Q: What does DFT-LDA give for trigonal ordered Ga0.5Al0.5As (P3m1)?
A: The calculated smallest direct gap is 0.591 eV.

Experimentally, unstrained GaN (zincblende, F-43m) has a band gap of 3.3 eV (0 K, direct).
Task: estimate the DFT-LDA result for zinc-blende gallium nitride (uniaxial strain ∥ [111]: +1.5%).
Answer: calculated smallest direct gap 1.958 eV

Experiment gives unstrained CrSi2 (P6222) a smallest direct gap of 0.67 eV (optical absorption).
Task: estimate the GGA-PBEsol result for C40 CrSi2 (P6222) (-2% biaxial strain in the (0001) plane).
Answer: calculated smallest direct gap 0.639 eV

Q: What does HSE06 hybrid DFT give for tetragonal Si7C (P-4m2) (remark: doubtful)?
A: The calculated smallest direct gap is 0.269 eV.

Experimentally, GaAl2N3 (alloy, P63mc) has a band gap of 4.87 eV (film, optical transmittance and reflectance).
Q: What does GLLB-SC give for GaAl2N3 (Imm2) (+2% biaxial strain in the (001) plane, other dimensions held)?
A: The calculated smallest direct gap is 4.777 eV.

Task: estimate the GGA-PBEsol result for Bi2Si2O7 (C2/m).
Answer: calculated smallest direct gap 2.360 eV

Task: estimate the HSE06 hybrid DFT result for trigonal Ca3Zn3S5Se (P3m1).
Answer: calculated smallest direct gap 2.713 eV

Q: What does HSE03 give for orthorhombic Rb3AgI2 (Immm)?
A: The calculated smallest direct gap is 2.386 eV, the hole conductivity effective mass (directional harmonic mean) is 1.635 m0, the modulus of rigidity (Hill average) is 4.46 GPa, the aggregate Young's modulus Y (VRH) is 11.37 GPa, the Voigt-Reuss-Hill Poisson ratio ν_VRH is 0.276 and the longitudinal sound velocity vl (polycrystalline) is 2.088 km s⁻¹.

Q: What does HSE06 hybrid DFT give for monoclinic K2SrCd2S4 (C2/m)?
A: The calculated smallest direct gap is 2.679 eV.

Task: estimate the mTASK result for monoclinic Na2HOCl (P2_1/m).
Answer: calculated smallest direct gap 8.322 eV

In experiments on unstrained GaSe (P63/mmc), the smallest direct gap is 1.97 eV (powder, diffuse reflectance).
Q: What does GLLB-SC give for beta-gallium selenide (P6_3/mmc) (uniaxial strain ∥ [1-100]: -1.5%)?
A: The calculated smallest direct gap is 1.980 eV.

In the lab, AgGaS2 (I-42d) shows a band gap of 2.65 eV.
Task: estimate the HSE12s result for tetragonal silver gallium sulfide.
Answer: calculated smallest direct gap 2.434 eV

Task: estimate the HSE06 hybrid DFT result for rhombohedral ordered Na0.8K0.2H (R-3m).
Answer: calculated smallest direct gap 4.665 eV

Q: What does evGW@r²SCAN give for trigonal RbCu3Se2 (P-3m1)?
A: The calculated smallest direct gap is 2.421 eV.

Q: What does revM06 give for CsZnI3 (Cmc21)?
A: The calculated smallest direct gap is 5.698 eV.

Task: estimate the HSE06 hybrid DFT result for tetragonal YScV2O8 (I-4) ((001) biaxial strain, ε = -0.75%).
Answer: calculated smallest direct gap 4.163 eV